crystal; symmetry; case; observed; functional; result
Zn4Au5Cu; P4/mmm; -; -; r²SCAN; "V_zz(Cu) 0.70 ×10²¹ V/m²; Cu-site field-gradient asymmetry parameter 0.00; Cu quadrupolar coupling magnitude 3.75 MHz; highest ν_NQR(Cu) 1.87 MHz"
AuY4Ge8; Pmm2; -; -; r²SCAN; "real part ε_1 of the complex permittivity for 633 nm light -1.9; ε″(633 nm) 22"
Ti3PdTe6; R-3; -; -; r²SCAN; ΔH_f -0.75 eV per atom
4H-SiC; P63mc; -; "band gap = 3.2 eV (4H, scanning tunnelling spectroscopy); SiC (cubic, F-43m): smallest direct gap = 6.0 eV (300 K)"; HSE; "calculated min. direct gap 4.37 eV; calculated energy gap including spin-orbit interaction 3.13 eV"
Rb3Bi3UTe8; R-3m; -; -; r²SCAN+rVV10 shifted to the HSE06 gap; "calculated excess of the optical onset over the energy gap 0.73 eV; direct absorption onset at α = 10 μm⁻¹ 3.20 eV; α_dir(589 nm) 0.32 per μm; theoretical maximum power conversion efficiency of a 0.5 μm thick solar cell from direct absorption 8.5 %"
FePd14Pt; Amm2; -; -; r²SCAN; "electron occupation of the 3d subshell per iron atom 6.3; Fe 3d-band center vs. E_F (occupied states) -4.07 eV; electron occupation of the 4d subshell per palladium atom 9.3; Pd 4d-band center vs. E_F (occupied states) -2.64 eV; electron occupation of the 5d subshell per platinum atom 9.0; Pt 5d-band center vs. E_F (occupied states) -3.21 eV"
Fe6IrGe; R-3m; -; -; r²SCAN; "electron occupation of the 4p subshell per germanium atom 3.4; Ge 4p-band center vs. E_F (occupied states) -4.62 eV"
ZnAgPt2; P4/mmm; -; -; r²SCAN; volume 15.2 Å3/atom
CuRhY2; P2_1/m; -; -; r²SCAN; "ε″ (interband, 0.5 eV) 49; ε″ (interband, 0.75 eV) 34; ε″ (interband, 1 eV) 29; ε″ (interband, 1.25 eV) 27; ε″ (interband, 1.5 eV) 20; ε″ (interband, 2 eV) 18"
KMn4P3O12; Pnma; -; -; r²SCAN+U; m_e* 0.53 mₑ
TiCs2TeS2; Cmcm; -; -; r²SCAN+rVV10; "S quadrupolar coupling magnitude 2.58 MHz; highest ν_NQR(S) 1.35 MHz"
Sn2NiSc3; Pnma; -; -; r²SCAN; D(E_F) with spin-orbit interaction 0.40 per eV per atom
RbKNa2S2; P4mm; -; -; r²SCAN+rVV10; volume 26.3 Å3/atom
Rh3RuHf4; P4/mmm; -; -; r²SCAN; ΔH_f -0.87 eV per atom
CaLaY2As4; P2/m; -; -; r²SCAN+rVV10; "La quadrupolar coupling magnitude 5.95 MHz; highest ν_NQR(La) 1.20 MHz"
Au3Ca2; Immm; -; -; r²SCAN; resistivity–mean free path product along the worst axis 21.3 ×10⁻¹⁶ Ω m²
BaNiCr2O8; R-3; -; -; r²SCAN+U; average spin moment m_s per Ni site including the moments it induces 2 Bohr magnetons
Cu2GeTe2Se; Cmc21; -; -; r²SCAN+rVV10; "V_zz(Cu) 1.57 ×10²¹ V/m²; Cu-site field-gradient asymmetry parameter 0.19; Cu quadrupolar coupling magnitude 8.37 MHz; highest ν_NQR(Cu) 4.21 MHz; V_zz(Ge) -7.77 ×10²¹ V/m²; Ge-site field-gradient asymmetry parameter 0.74"
ilmenite-type calcium stannate; -; -; -; r²SCAN; "electron occupation of the 5s subshell per tin atom 0.7; VBM-referenced center of mass of the occupied Sn 5s partial DOS -5.49 eV; electron occupation of the 5p subshell per tin atom 0.9; VBM-referenced center of mass of the occupied Sn 5p partial DOS -2.96 eV; electron occupation of the 2p subshell per oxygen atom 5.2; VBM-referenced center of mass of the occupied O 2p partial DOS -1.43 eV"
SnGa3Rh4Sr2; P-4m2; 119Sn Mössbauer parameters; -; r²SCAN; "isomeric shift of Sn referred to CaSnO3 or SnO2 1.77 mm/s; QS(Sn) 0.62 mm/s; V_zz(Sn) -7.45 ×10²¹ V/m²; Sn-site field-gradient asymmetry parameter 0.00"
Bi5MnLa3; P6_3/mcm; -; -; r²SCAN+rVV10; "avg. Bader vol. (La) 24.1 Å³; avg. Bader vol. (Mn) 15.2 Å³; avg. Bader vol. (Bi) 36.1 Å³"
ZnRh4Y5; P4/mmm; -; -; r²SCAN; "NN Y–Rh separation 2.95 Å; NN Y–Zn separation 3.06 Å"
AlCu3Se4; I-42m; -; -; r²SCAN; "ε″ (interband, 0.5 eV) 41; ε″ (interband, 0.75 eV) 18; ε″ (interband, 1 eV) 6.5; ε″ (interband, 1.25 eV) 3.1; ε″ (interband, 1.5 eV) 1.2; ε″ (interband, 2 eV) 0.59"
Al2Ga9Ca3; Immm; -; -; r²SCAN; "volume-normalized absorption cross section of a small nanosphere in water (400–700 nm) 9.7 μm²/μm³; volume-normalized absorption cross section of a small nanosphere in water (700–1350 nm) 4.5 μm²/μm³"